DFT results

When rhombohedral tungsten(VI) chloride in R-3, No. 148 is calculated with hybrid DFT (HSE06), the volume is 35 Å3/atom. Experimentally, it has a volume of 25.50 Å³/atom (diffraction). When cubic lithium sulphide is calculated with r2SCAN+rVV10, the volume is 15 Å3/atom. Experimentally, Li2S (Fm-3m) has a volume of 15.62 Å³/atom (diffraction). We ran LAK on CsSmCdSe3 in Cmcm and found that its volume is 34 Å3/atom. Experiment gives CsSmCdSe3 (Cmcm) a volume of 31.66 Å³/atom (153 K, diffraction). We ran B3LYP on hexagonal Ga3Ge2O10Pr3S3 in P-62c, No. 190 and found that its volume is 16 Å3/atom. We ran optB86b-vdW on ThO2 in Fm-3m and found that its volume is 15 Å3/atom. Experiment gives it a volume of 14.57 Å³/atom (diffraction). When monoclinic GeIn2Na2S6 in Cc, No. 9 is calculated with optB86b-vdW, the volume is 25 Å3/atom. In the lab, GeIn2Na2S6 (Cc) shows a volume of 25.07 Å³/atom (293 K, diffraction). We ran MS2 on monoclinic mercurous sulphate in P2/c, No. 13 and found that its volume is 17 Å3/atom. Measurements on it find a volume of 16.61 Å³/atom (diffraction). When monoclinic sodium trihydrogen selenite in P2_1/c, No. 14 is calculated with r2SCAN0, the volume is 12 Å3/atom. We ran PBE0 on honeycomb lithium iridate and found that its volume is 9 Å3/atom. When delafossite copper(I) chromite is calculated with LAK, the volume is 11 Å3/atom. In the lab, it shows a volume of 10.91 Å³/atom (diffraction). We ran PBE+D3 on zircon-type yttrium orthoarsenate in I4_1/amd, No. 141 and found that its volume is 13 Å3/atom. As measured, YAsO4 (I41/amd) has a volume of 12.40 Å³/atom (diffraction). We ran PBE+D3 on InAlP2 in I-42d and found that its volume is 23 Å3/atom.